First-principles data

DFT-PBE gives cubic LiI a volume of 27.3 Å³ per atom. In the lab, LiI (Fm-3m) shows a volume of 27.00 Å³/atom (diffraction).
SevenNet-0 (machine-learned potential) gives TiSe2 in I41/amd a volume of 23.0 Å³ per atom. Experimentally, TiSe2 (P-3m1) has a volume of 21.60 Å³/atom (diffraction).